DFT results

| crystal | space group | case | experiment | functional | remark | result |
|---|---|---|---|---|---|---|
| Li2Na2O4Sn | C2/m, monoclinic | +3% uniaxial strain along [100], other dimensions held | - | CAM-B3LYP | - | calculated smallest valence-to-conduction band gap at the same k-point 6.735 eV |
| CdN2Si | I-42d, tetragonal | +2.4% biaxial strain in the (001) plane, other dimensions held | - | hybrid DFT (HSE06) | - | calculated smallest valence-to-conduction band gap at the same k-point 3.311 eV; elastic strain energy 17.48 meV atom⁻¹; average in-plane stress (tensile positive) 9.445 GPa |
| ZnHfN2 | I-42d | - | - | DFT (r2SCAN) | - | calculated smallest valence-to-conduction band gap at the same k-point 3.094 eV |
| HgMg5S2Se2Te2 | P1, triclinic | - | - | DFT (PBEsol) | - | calculated smallest valence-to-conduction band gap at the same k-point 1.350 eV |
| ZnO | P63mc | - | ZnO (wurtzite, P63mc): band gap 3.2 eV | LAK | - | calculated smallest valence-to-conduction band gap at the same k-point 1.415 eV |
| AgAs2Ga3Se2 | P-4m2, tetragonal | on the lattice of AgAl3As2Se2 | - | DFT (r2SCAN) | - | calculated smallest valence-to-conduction band gap at the same k-point 0.438 eV |
| anatase-type O2Zr | I4_1/amd, tetragonal | at 8 GPa | O2Zr (monoclinic, P21/c) at ambient pressure: smallest direct gap 5.3 eV (electron energy loss spectroscopy) | hybrid DFT (HSE06) | - | calculated smallest valence-to-conduction band gap at the same k-point 5.906 eV |
| Hg3I2Te2 | I2_13, cubic | - | Hg3I2Te2 (C2/c): band gap 1.93 eV (direct) | hybrid DFT (HSE06) | - | calculated smallest valence-to-conduction band gap at the same k-point 2.531 eV |
| H6Mg2Sr | P-31m, trigonal | -1.5% biaxial strain in the (11-20) plane | - | hybrid DFT (HSE06) | - | calculated smallest valence-to-conduction band gap at the same k-point 4.018 eV; elastic strain energy 1.266 meV atom⁻¹; average in-plane stress (tensile positive) -1.055 GPa |
| N2ScY | Pmmn, orthorhombic | -0.75% biaxial strain in the (001) plane | - | DFT (r2SCAN) | - | calculated smallest valence-to-conduction band gap at the same k-point 0.423 eV |
| CdMg3O4 | R-3m, rhombohedral | on the lattice of Mg3ZnO4 | - | hybrid DFT (HSE06) | - | calculated smallest valence-to-conduction band gap at the same k-point 4.570 eV |
| CuGaInNaTe4 | I-4, tetragonal | - | - | hybrid DFT (HSE06) | - | calculated smallest valence-to-conduction band gap at the same k-point 1.338 eV; reciprocal of the direction-averaged inverse hole effective mass 0.287 m_e |
| As2Cs3Na2Rb | P3m1, trigonal | - | - | hybrid DFT (HSE06) | - | calculated smallest valence-to-conduction band gap at the same k-point 0.759 eV |
| O4SiZn2-II | - | at 9 GPa | O4SiZn2 (willemite, R-3) at ambient pressure: band gap 5.4 eV | DFT (PBEsol) | - | calculated smallest valence-to-conduction band gap at the same k-point 3.018 eV |
| KSnH | Ama2 | -3% biaxial strain in the (001) plane | - | N12-SX | doubtful: the cells may differ in a second way, such as a distortion that only some of them made, so their differences needn't come from the stated change | calculated smallest valence-to-conduction band gap at the same k-point 1.419 eV |
| Ca2LiNS | P4/mmm, tetragonal | - | - | HSEsol | - | calculated smallest valence-to-conduction band gap at the same k-point 2.029 eV |
| AgF4La | P4/mmm, tetragonal | - | - | hybrid DFT (HSE06) | - | calculated smallest valence-to-conduction band gap at the same k-point 4.876 eV; 50th-percentile optical transition energy 13.75 eV |
| I2Pb2Te | R-3m, rhombohedral | - | - | PBE0+SOC | - | calculated smallest valence-to-conduction band gap at the same k-point 1.737 eV |
| RbScO2 | P63/mmc | at 3 GPa | - | DD-RSH-CAM | - | calculated smallest valence-to-conduction band gap at the same k-point 7.261 eV |
| AlGaN2 | P-4m2, tetragonal | +1.6% biaxial strain in the (001) plane | - | HLE16 | - | calculated smallest valence-to-conduction band gap at the same k-point 3.351 eV |
| MgCd2S2Te | P3m1 | - | - | evGW@r2SCAN | - | calculated smallest valence-to-conduction band gap at the same k-point 1.370 eV |
| zinc-blende CdSe | F-43m | +3% uniaxial strain along [111], other dimensions held | unstrained CdSe (sphalerite, F-43m): band gap 1.7 eV (300 K, direct) | DFT (PBEsol) | - | calculated smallest valence-to-conduction band gap at the same k-point 0.341 eV |
| GaInO7Zn4 | P6_3/mmc, hexagonal | +2.4% biaxial strain in the (0001) plane | - | DD-r2SCANH | - | calculated smallest valence-to-conduction band gap at the same k-point 3.649 eV |
| InP | - | -1% biaxial strain in the (110) plane | unstrained InP (F-43m): band gap 1.35 eV (300 K) | DFT (LDA) | - | calculated smallest valence-to-conduction band gap at the same k-point 0.528 eV |
| BrH2Lu | R-3m, rhombohedral | - | - | HSE06+D3(BJ) | - | calculated smallest valence-to-conduction band gap at the same k-point 2.730 eV; reciprocal of the direction-averaged inverse hole effective mass 0.242 m_e; GH 30.05 GPa; VRH Young's modulus 74.36 GPa; second-order elastic constant C11 153.3 GPa; second-order elastic constant C12 36.49 GPa |
| Mg2CdZn2Te5 | I-4m2 | - | - | HSEsol | - | calculated smallest valence-to-conduction band gap at the same k-point 2.265 eV; reciprocal of the direction-averaged inverse hole effective mass 0.341 m_e; GH 17.19 GPa; VRH Young's modulus 45.71 GPa; second-order elastic constant C11 72.41 GPa; second-order elastic constant C12 23.36 GPa |
| Ag3NbS4 | I-43m | - | - | r2SCAN+rVV10 | - | calculated smallest valence-to-conduction band gap at the same k-point 1.409 eV |
| BrCl3Li4 | Pm-3m, cubic | -1.2% biaxial strain in the (001) plane | - | DFT (PBEsol) | - | calculated smallest valence-to-conduction band gap at the same k-point 5.983 eV |
| MgTe | P4_2/mnm, tetragonal | - | MgTe (F-43m): band gap 3.6 eV | DFT (PBEsol) | - | calculated smallest valence-to-conduction band gap at the same k-point 2.346 eV |
| Sr4GeS5 | I4/mmm | - | - | hybrid DFT (HSE06) | - | calculated smallest valence-to-conduction band gap at the same k-point 1.839 eV |
| GeO4Sn | Pmmm, orthorhombic | - | - | HISS | - | calculated smallest valence-to-conduction band gap at the same k-point 4.292 eV |
| FI2KSn | P2_1/m, monoclinic | -3% biaxial strain in the (001) plane | - | GW (G0W0@r2SCAN) | - | calculated smallest valence-to-conduction band gap at the same k-point 4.197 eV |